GGA-PBE run on SrScGaO4 (I4mm) finished: atomic volume = 13 Å³/atom
GGA-PBE run on zinc-blende AlP (F-43m), -2% biaxial strain in the (001) plane finished: atomic volume = 21 Å³/atom
SevenNet-l3i5 (machine-learned potential) run on Cu2NiSe3 (P-6m2), at 1.5 GPa finished: atomic volume = 19 Å³/atom
GGA-PBE run on TaW3O8 (Pmmm) finished: atomic volume = 11 Å³/atom
GGA-PBE run on Tb2FeIr5B2 (P4/mbm) finished: atomic volume = 15 Å³/atom
r2SCAN meta-GGA run on LaBiAl2O6 (I-42m), +2.4% biaxial strain in the (001) plane finished: atomic volume = 11 Å³/atom
EAM (force field) run on Ti2CuNiAl8 (P4/mmm) finished: atomic volume = 20 Å³/atom
rev-vdW-DF2 run on SnGeO2 (P4mm) finished: atomic volume = 16 Å³/atom
GGA-PBE run on ordered Hf0.75Ti0.25Si2 (C222), +1% biaxial strain in the (001) plane finished: atomic volume = 16 Å³/atom
SevenNet-0 (machine-learned potential) run on TiAgAl2 (P4/mmm), at 6 GPa finished: atomic volume = 16 Å³/atom
DFT-LDA run on B2 CaTl finished: atomic volume = 27 Å³/atom; vs measured: volume 28.47 Å³/atom (diffraction)
GGA-PBE run on antifluorite Li2Te, +0.75% uniaxial strain along [001] finished: atomic volume = 23 Å³/atom; vs measured: unstrained Li2Te (Fm-3m): volume 22.93 Å³/atom (diffraction)
GFN1-xTB (tight binding) run on NbV4C3 (P63/mmc), at 5 GPa finished: atomic volume = 10 Å³/atom
SevenNet-0 (machine-learned potential) run on GaZnInO4 (R3m) finished: atomic volume = 12 Å³/atom
PBE+D3(BJ) run on WSTe (P-3m1) finished: atomic volume = 21 Å³/atom
EAM (force field) run on Pt2NiAg2Cu7 (Pmm2) finished: atomic volume = 13 Å³/atom
PET-OMat-S (machine-learned potential) run on MoRe (Cmmm), at 16 GPa finished: atomic volume = 15 Å³/atom
SevenNet-0 (machine-learned potential) run on ZrSn3C4 (P-43m), +1% uniaxial strain along [001] finished: atomic volume = 17 Å³/atom
GGA-PBEsol run on ordered AgInSe0.5Te1.5 (C2), -1.2% biaxial strain in the (001) plane finished: atomic volume = 31 Å³/atom
PET-MAD-S 1.6 (machine-learned potential) run on cubic PbHfO3 (Pm-3m) finished: atomic volume = 14 Å³/atom; vs measured: PbHfO3 (Pbam): volume 13.97 Å³/atom (diffraction)
MACE-MPA-0+D3(BJ) (machine-learned potential) run on LaScO3 (P3m1) finished: atomic volume = 14 Å³/atom; vs measured: LaScO3 (Pnma): volume 13.31 Å³/atom (diffraction)
rev-vdW-DF2 run on Pb2OS (P-4m2) finished: atomic volume = 23 Å³/atom
PBE+D3(BJ) run on BiSb3Te6 (R3m) finished: atomic volume = 32 Å³/atom
PET-OMat-S (machine-learned potential) run on CuGaSSe (Cc) finished: atomic volume = 21 Å³/atom